WCu5 (P6322), at 12 GPa
functional: r²SCAN
a-axis lattice constant: 4.390 Å
c: 8.403 Å
ρ: 11.88 g cm⁻³
average nearest-neighbour interatomic distance: 2.516 Å
shortest center-to-vertex distance in the W coordination polyhedron: 2.535 Å
maximum distance from W to its first-shell neighbors: 2.566 Å

Al2AsPO8 (P222)
functional: PBE+D3(BJ)
a-axis lattice constant: 4.802 Å
unit cell dimension b: 5.052 Å
c: 7.238 Å
ρ: 2.722 g cm⁻³
average nearest-neighbour interatomic distance: 1.684 Å

ScAuSi (P-6m2), -1% biaxial strain in the (0001) plane
functional: r²SCAN
a-axis lattice constant: 4.181 Å
c: 6.934 Å
ρ: 8.544 g cm⁻³
average nearest-neighbour interatomic distance: 2.591 Å
shortest center-to-vertex distance in the Si coordination polyhedron: 2.478 Å
maximum distance from Si to its first-shell neighbors: 3.166 Å
measured: unstrained ScAuSi (P-6m2): a = 4.212, c = 6.803 Å (diffraction)

HoMn4P2 (P42/mnm)
functional: GGA-PBE
a-axis lattice constant: 6.992 Å
c: 3.689 Å

Hg4SSe3 (Cm)
functional: GGA-PBEsol
remark: doubtful
a-axis lattice constant: 15.91 Å

H12CuSnN2O6 (P-1), +3% biaxial strain in the (100) plane
functional: r2SCAN+D3(BJ)
a-axis lattice constant: 4.717 Å
unit cell dimension b: 5.677 Å
c: 6.801 Å
ρ: 3.066 g cm⁻³
average nearest-neighbour interatomic distance: 1.092 Å
shortest center-to-vertex distance in the Sn coordination polyhedron: 2.054 Å

PtPdNi2Si4 (Pm), -1.2% biaxial strain in the (010) plane
functional: GGA-PBE
a-axis lattice constant: 5.339 Å
unit cell dimension b: 3.507 Å
c: 5.836 Å
ρ: 8.075 g cm⁻³
average nearest-neighbour interatomic distance: 2.344 Å
shortest center-to-vertex distance in the Si coordination polyhedron: 2.282 Å

W4Se7Te (P3m1), -3% biaxial strain in the (0001) plane
functional: PBE+D3(BJ)
a-axis lattice constant: 3.207 Å
c: 26.14 Å
ρ: 10.10 g cm⁻³
average nearest-neighbour interatomic distance: 2.537 Å
shortest center-to-vertex distance in the Te coordination polyhedron: 2.700 Å
maximum distance from Te to its first-shell neighbors: 2.700 Å